Calculated properties

r²SCAN+rVV10 gives ethenetetracarbonitrile in P2₁/c, no. 14 a bulk modulus B of 10 GPa. r²SCAN+rVV10 gives wurtzite BeO in P63mc a bulk modulus B of 228 GPa. In the lab, it shows a bulk modulus of 249 GPa (wurtzite (B4), 300 K, ultrasonic). r²SCAN+rVV10 predicts that α-distrontium diphosphate has a bulk modulus B of 71 GPa. r²SCAN predicts that GeLaPt in I4₁md, no. 109 has a bulk modulus B of 108 GPa. Measurements on GeLaPt (I41md) find a bulk modulus of 144 GPa (tetragonal, non-centrosymmetric ordered alpha-ThSi2 type, 300 K, high-pressure synchrotron powder XRD).